DFT-r2SCAN predicts that the (20-23) surface of N$_3$Nb$_2$Ta (P-6m2) has a surface energy of 3.05 J/m2. DFT-r2SCAN gives rhombohedral LaNiO$_3$ a bulk modulus of 187 GPa. In the lab, it shows a bulk modulus of 188 GPa (powder, room-temperature measurement). DFT-r2SCAN predicts that BaAgPO4 (P21/c) has a net moment of 0.00 μB/atom. r2SCAN+D4 gives the (013) surface of BiCuS2 (Pnma) a surface energy of 0.46 J/m2. r2SCAN+D4 predicts that Se$_4$TaW (P-3m1) has a density of 8.74 g/cm³, an energy above competing phases of 38 meV/atom and a states at Fermi level of 0.28 per eV per atom. When W0.50Ta0.50Se2 (alloy, CdCl2 type, R-3m) is measured, the density is 8.999 g/cm³ (powder, X-ray density). DFT-HSE06 gives Ba$_3$O$_9$Sc$_4$ (R-3) a theoretical least direct gap of 5.32 eV. DFT-r2SCAN predicts that Fe$_2$VZn (Fm-3m) has a largest atomic moment of 2.74 μB, a magnetisation of 0.82 T and a size of the spin polarisation at Fermi level of 52 %. DFT-r2SCAN predicts that the (001) surface of Cu$_3$Ni$_4$V$_2$ (C2/m) has a work function of 4.92 eV. DFT-r2SCAN predicts that CsGaTe2 (C2/c) has a theoretical band gap of 1.74 eV. DFT-HSE06 predicts that Bi$_3$O$_6$Y (Ia-3) has a theoretical least direct gap of 3.65 eV. r2SCAN+rVV10 predicts that Bi$_2$HgO$_4$ (P-1) has an energy above competing phases of 34 meV/atom. DFT-r2SCAN gives As$_5$Gd$_5$O$_2$Sr$_2$ (I4/mmm) a volume of 23.7 Å³/atom. r2SCAN+D4 predicts that GeO$_6$Sb$_2$ (P312) has a net moment of 0.00 μB/atom. r2SCAN+U+rVV10 predicts that the (10-1) surface of NiO$_6$V$_2$ (C2/m) has a surface energy of 0.81 J/m2. DFT-r2SCAN gives Sc2RuTe2 (I-42d) a shear modulus of 34 GPa and a Young's modulus of 91 GPa. DFT-r2SCAN gives BaN$_3$Th$_2$ (C2/m) a volume of 18.9 Å³/atom.